First-principles data

* cubic barium stannate: PET-OMAD-S+D3(BJ) (machine-learned potential) longitudinal speed of sound in a polycrystal 6.314 km/s, transverse speed of sound in a polycrystal 3.706 km/s, elastic Debye temperature 510.2 K [measured: longitudinal speed of sound = 6.373 km/s (polycrystal, 95% dense, ultrasonic pulse-echo), transverse speed of sound = 3814 m/s (cubic, ceramic, ultrasonic pulse-echo), Debye temperature = 522 K (cubic, ceramic, from elastic constants, about 95% dense, ultrasonic pulse-echo)]
* ordered K₀.₂₅Rb₀.₇₅H (space group Pm3̄m): PBE longitudinal speed of sound in a polycrystal 3.337 km/s, transverse speed of sound in a polycrystal 2.033 km/s, elastic Debye temperature 223.3 K
* ordered Al₀.₈₇₅In₀.₁₂₅Sb₀.₈₇₅As₀.₁₂₅ (space group Cm): PET-OMAD-S (machine-learned potential) longitudinal speed of sound in a polycrystal 4.458 km/s, transverse speed of sound in a polycrystal 2.506 km/s, elastic Debye temperature 270.6 K
* InGa₃AlBP₆ (space group P1): MACE-MPA-0 (machine-learned potential) longitudinal speed of sound in a polycrystal 5.891 km/s, transverse speed of sound in a polycrystal 3.237 km/s, elastic Debye temperature 395.8 K
* zinc-blende aluminum nitride: revPBE longitudinal speed of sound in a polycrystal 10.48 km/s, transverse speed of sound in a polycrystal 6.110 km/s, elastic Debye temperature 910.3 K [measured: AlN (P63mc): transverse speed of sound = 6.4 km/s (from the single-crystal elastic constants); AlN (wurtzite, P63mc): longitudinal speed of sound = 10127 m/s, or 10.127 km/s, Debye temperature = 1150 K]
* zinc-blende gallium phosphide (space group F4̄3m): MACE-MPA-0 (machine-learned potential) longitudinal speed of sound in a polycrystal 5.810 km/s, transverse speed of sound in a polycrystal 3.209 km/s, elastic Debye temperature 386.5 K [measured: longitudinal speed of sound = 6.32 km/s (298 K), transverse speed of sound = 3.75 km/s, Debye temperature = 445 K (cubic, 300 K)]
* InGaAlP3 (space group Imm2): PBE longitudinal speed of sound in a polycrystal 5.854 km/s, transverse speed of sound in a polycrystal 3.345 km/s, elastic Debye temperature 391.4 K
* Ga2AlAsNP (space group C2221): PET-OMAD-S (machine-learned potential) longitudinal speed of sound in a polycrystal 6.154 km/s, transverse speed of sound in a polycrystal 3.549 km/s, elastic Debye temperature 455.6 K
* diamond-cubic germanium: r2SCAN longitudinal speed of sound in a polycrystal 5.234 km/s, transverse speed of sound in a polycrystal 3.230 km/s, elastic Debye temperature 373.8 K [measured: longitudinal speed of sound = 5400 m/s, transverse speed of sound = 3.1 km/s (293 K), Debye temperature = 360 K (3-layer polytype, calorimetric, fitted where Cm = half of 3R)]
* ordered InP₀.₂₅Sb₀.₅As₀.₂₅ (space group Pm): PET-OMat-S (machine-learned potential) longitudinal speed of sound in a polycrystal 3.775 km/s, transverse speed of sound in a polycrystal 2.107 km/s, elastic Debye temperature 219.9 K
* In2Al3Ga3As8 (space group C2): PET-OMat-S (machine-learned potential) longitudinal speed of sound in a polycrystal 4.737 km/s, transverse speed of sound in a polycrystal 2.698 km/s, elastic Debye temperature 304.9 K
* zinc-blende gallium antimonide: PBE (remark: doubtful: the k-mesh, or the interpolation on it, may be too coarse) longitudinal speed of sound in a polycrystal 3.644 km/s, transverse speed of sound in a polycrystal 1.882 km/s, elastic Debye temperature 201.8 K [measured: longitudinal speed of sound = 4.3 km/s, transverse speed of sound = 2.52 km/s, Debye temperature = 265 K (bulk value)]
* Ag₂TlInI₄ (space group I422): PBEsol longitudinal speed of sound in a polycrystal 2.285 km/s, transverse speed of sound in a polycrystal 1.154 km/s, elastic Debye temperature 121.9 K
* FeIn₂O₄ (space group Fd3̄m): SevenNet-0 (machine-learned potential) longitudinal speed of sound in a polycrystal 5.404 km/s, transverse speed of sound in a polycrystal 2.547 km/s, elastic Debye temperature 358.8 K
* zinc-blende ZnS (space group F4̄3m): PBE longitudinal speed of sound in a polycrystal 5.342 km/s, transverse speed of sound in a polycrystal 2.880 km/s, elastic Debye temperature 351.6 K [measured: longitudinal speed of sound = 5.4 km/s (from the elastic moduli and density), transverse speed of sound = 2.56 km/s (sphalerite, mean value for mineral), Debye temperature = 339 K (calorimetric, low-temperature heat capacity)]
* In3Ga3P3SbAs2 (space group Cm): PET-OMAD-S (machine-learned potential) longitudinal speed of sound in a polycrystal 4.357 km/s, transverse speed of sound in a polycrystal 2.357 km/s, elastic Debye temperature 268.1 K